{"compound": "orthorhombic ZrMoTi2Si4", "space_group": "Pmm2, orthorhombic", "method": "r2SCAN+rVV10", "calculated bandgap energy [eV]": 0.00}
{"compound": "monoclinic CdSr3F8", "space_group": "C2/m, monoclinic", "method": "HSE06@PBE", "calculated bandgap energy [eV]": 7.13}
{"compound": "orthorhombic MgZn2O3", "space_group": "Cmc2_1, orthorhombic", "method": "LDA", "calculated bandgap energy [eV]": 1.67, "measured": "MgZn2O3 (alloy, P63mc): band gap = 3.99 eV (film, optical transmission)"}
{"compound": "trigonal In3Ga2AlP6", "space_group": "P3m1, trigonal", "method": "HSE06", "calculated bandgap energy [eV]": 1.57}
{"compound": "GeSi2N4", "space_group": "Cc", "method": "GLLB-SC", "calculated bandgap energy [eV]": 5.03}
{"compound": "Na2PbO2", "space_group": "C2/c", "method": "revPBE", "calculated bandgap energy [eV]": 2.01}
{"compound": "Cu4In3AlO8", "space_group": "C2/m", "method": "HSE06", "calculated bandgap energy [eV]": 1.90}
{"compound": "orthorhombic CaCdS2O8", "space_group": "Amm2, orthorhombic", "system": "+1.2% uniaxial strain along [100]", "method": "HSE06@PBE", "calculated bandgap energy [eV]": 5.43}
{"compound": "HfTiSe4", "system": "2D slab", "method": "LDA+SOC", "calculated bandgap energy [eV]": 0.00}
{"compound": "CsCl", "space_group": "F-43m", "method": "PBE+D4", "calculated bandgap energy [eV]": 4.42, "measured": "CsCl (Pm-3m): band gap = 8.3 eV"}
{"compound": "tetragonal potassium hexafluorotantalate", "space_group": "P4_2/mcm, tetragonal", "system": "on the lattice of KBiF6", "method": "HSE06@PBE", "calculated bandgap energy [eV]": 8.94}
{"compound": "beta-tin selenide", "space_group": "Cmcm, orthorhombic", "method": "PBEsol", "remark": "doubtful: the k-points may have missed a band edge, or a crossing of bands", "calculated bandgap energy [eV]": 0.28, "measured": "SnSe (orthorhombic distorted rocksalt): band gap = 0.9 eV"}
{"compound": "1T-hafnium disulfide", "system": "-2% uniaxial strain along [1-100]", "method": "HSE06@PBE", "calculated bandgap energy [eV]": 1.66, "measured": "unstrained HfS2 (P-3m1): band gap = 1.9 eV"}
{"compound": "orthorhombic PbAs2S4", "space_group": "Pnma, orthorhombic", "system": "at 4 GPa", "method": "PBE", "calculated bandgap energy [eV]": 0.59}
{"compound": "cubic Au4InSb", "space_group": "F-43m, cubic", "system": "at 4 GPa", "method": "SCAN", "calculated bandgap energy [eV]": 0.00}
{"compound": "tetragonal BaFCl", "space_group": "P4/nmm, tetragonal", "system": "+0.75% biaxial strain in the (001) plane", "method": "PBEsol", "calculated bandgap energy [eV]": 5.26}